Simulation summary

DD-RSH-CAM gives RbNa2AsO4 (I222) a calculated band gap E$_g$ of 8.1 eV.
r²SCAN+SOC gives the (10-10) surface of SnInPt$_4$Ba$_2$ (P-3m1) (4.0 Å film) a calculated band gap E$_g$ of 0.0 eV.
DFT-PBEsol gives the (100) surface of GaZn$_8$Ag$_2$ (C2/m) (6.7 Å film) a calculated band gap E$_g$ of 0.0 eV.
PBEsol+DMFT gives the (110) surface of inverse Heusler GaCoMn$_2$ (4.0 Å film) a calculated band gap E$_g$ of 0.0 eV. Experiment gives bulk GaCoMn2 (F-43m) a band gap of 0 eV (metallic, no gap).
DFT-HSE06 gives the (100) surface of WLi$_2$O$_4$-IV (9.8 Å film) a calculated band gap E$_g$ of 5.3 eV. When bulk WLi2O4 (R-3) is measured, the optical gap is 3.5 eV (indirect allowed Tauc fit, UV-Vis Kubelka-Munk Tauc plot).
DFT-HSE06 predicts that NaSrAs (F-43m) has a calculated band gap E$_g$ of 2.0 eV.
PBEsol+DMFT gives the (001) surface of PtCo (I4$_1$/amd) (9.4 Å film) a calculated band gap E$_g$ of 0.0 eV. In the lab, bulk PtCo (phase not stated) shows a band gap of 0 eV (metallic, no gap).
DFT-HSE06 predicts that Zr4NiCu (P4/mcc) has a calculated band gap E$_g$ of 0.0 eV.
DFT-HSE06 gives Pb2HgO2Cl2 (C2/m) a calculated band gap E$_g$ of 3.5 eV.
DFT-HSE06 gives the (101) surface of Ru$_5$TiSi$_4$ (P4/mmm) (5.8 Å film) a calculated band gap E$_g$ of 0.0 eV.
DFT-HSE06 predicts that the (100) face of Cs$_3$TaO$_4$ (I-42m, tetragonal) (12.2 Å slab) has a calculated band gap E$_g$ of 4.1 eV.
PBEsol+DMFT predicts that Sr2YCu3O6 (P4/mmm) has a calculated band gap E$_g$ of 0.7 eV.
DFT-HSE06 gives the (11-20) surface of TlErSe$_2$ (R-3m) (4.1 Å film) a calculated band gap E$_g$ of 2.7 eV.
r²SCAN+SOC gives the (100) surface of Al$_2$Ag$_2$Sr (I4/mmm) (6.5 Å film) a calculated band gap E$_g$ of 0.0 eV.
HSEsol predicts that ordered KIn$_{0.25}$Ga$_{0.75}$S$_2$ (P1) has a calculated band gap E$_g$ of 3.5 eV.
DFT-HSE06 gives the (110) surface of Sn$_2$Au$_3$Sb$_2$ (C2/m) (8.1 Å film) a calculated band gap E$_g$ of 0.0 eV.
r²SCAN+rVV10 gives the (110) surface of Co$_4$WTi$_5$ (P4/mmm) (8.5 Å film) a calculated band gap E$_g$ of 0.0 eV.
DFT-HSE06 predicts that the (11-20) surface of MgCdHg2Te4 (R3m) (6.9 Å film) has a calculated band gap E$_g$ of 1.9 eV.
DFT-HSE06 gives the (11-20) surface of CuAgCo$_2$ (R3m) (6.5 Å film) a calculated band gap E$_g$ of 0.0 eV.
DFT-HSE06 gives a film, in (10-11) orientation, of Sn$_4$Pd$_2$Ir (about 11 Å thick (on the ordered crystal's own axes), with Ga for the outermost Sn) a calculated band gap E$_g$ of 0.0 eV.
DFT-HSE06 gives Zr2In (P63/mmc) a calculated band gap E$_g$ of 0.0 eV.
DFT-HSE06 predicts that PbSr$_4$S$_5$ (I4/mmm) has a calculated band gap E$_g$ of 2.0 eV.
HSE12s gives the (100) surface of WTi3C4 (I4/mmm) (10.7 Å film) a calculated band gap E$_g$ of 0.0 eV.
HSEsol gives a 2D sheet of AlAsSiS (P3m1) (1 layer) a calculated band gap E$_g$ of 2.4 eV.